First-principles data

When HgZnSn2Bi4 (I-4) is calculated with HSE06, the volume is 36.5 A^3/atom. We ran rev-vdW-DF2 on Cd3ZnTe4 (P-43m) and found that its volume is 34.3 A^3/atom. When CsCuCdS2 (Cmme) is calculated with PET-OMAD-S (machine-learned potential), the volume is 25.9 A^3/atom. When MgCdTe2 (Amm2) is calculated with MACE-MPA-0 (machine-learned potential), the formation energy is -0.64 eV atom⁻¹. When MgAs2O6 (P-31m) is calculated with r²SCAN (remark: without LO-TO splitting), the maximum zone-center phonon frequency (no LO-TO splitting) is 753 cm-1. We ran GGA-PBEsol on Pt2AgZn (Pmmm) and found that its calculated energy band gap is 0.00 eV. We ran DD-RSH-CAM on Sn3MgO4 (Amm2) and found that its calculated E_g^dir is 3.390 eV. We ran BEEF-vdW on MgHf3N4 (Pm-3m) (remark: without LO-TO splitting) and found that its maximum zone-center phonon frequency (no LO-TO splitting) is 524 cm-1. We ran MS0 on Ag3Sb (Pmmn) ((010)-plane biaxial strain: +2.25%) and found that its volume is 19.3 A^3/atom. In experiments on unstrained Ag3Sb (Pmmn), the volume is 19.03 Å³/atom (diffraction). When ScAl3Ga2N6 (P3m1) is calculated with GGA-PBEsol, the volume is 11.4 A^3/atom. We ran LDA on chalcopyrite BeGeN2 ((100)-plane biaxial strain: +0.8%) and found that its strain energy per atom is 1.215 meV atom⁻¹ and its average in-plane stress (tensile positive) is 2.764 GPa. We ran HSE06+BSE on LuSc3O6 (R-3) (remark: doubtful) and found that its lowest direct exciton binding energy is 0.558 eV, its energy of the lowest optically active exciton is 5.358 eV and its n at 589 nm including e–h interaction is 2.088.